Calculated properties

With HSE06, on the structure from r²SCAN, we obtain for two-layer pseudowollastonite (CaSiO3) in C2/c an electronic contribution to the relative permittivity at the HSE06 level of 2.63. Calculations on BiTaOF6 in P21 with HSE06, on the structure from r²SCAN yield an electronic contribution to the relative permittivity at the HSE06 level of 2.70. Calculations on marcasite-type RuP2 in Pnnm with HSE06, on the structure from r²SCAN yield an electronic contribution to the relative permittivity at the HSE06 level of 15.09. With HSE06, on the structure from r²SCAN+rVV10, we obtain for CaBe2Cl6 in Cm an electronic contribution to the relative permittivity at the HSE06 level of 2.39. With HSE06, on the structure from r²SCAN, we obtain for CaLaGaO4 in Pnma an electronic contribution to the relative permittivity at the HSE06 level of 3.30. With HSE06, on the structure from r²SCAN, we obtain for K2BaW2O8 in R-3m an electronic contribution to the relative permittivity at the HSE06 level of 2.78. As measured, AlPO4 (P3121) has an electronic permittivity of 2.32 (in the basal plane, optical value quoted from Weber's handbook). Calculations on berlinite (aluminum phosphate) in P3121 with HSE06, on the structure from r²SCAN+rVV10 yield an electronic contribution to the relative permittivity at the HSE06 level of 2.32. With HSE06, on the structure from r²SCAN, we obtain for AsPO4 in Cc an electronic contribution to the relative permittivity at the HSE06 level of 3.12.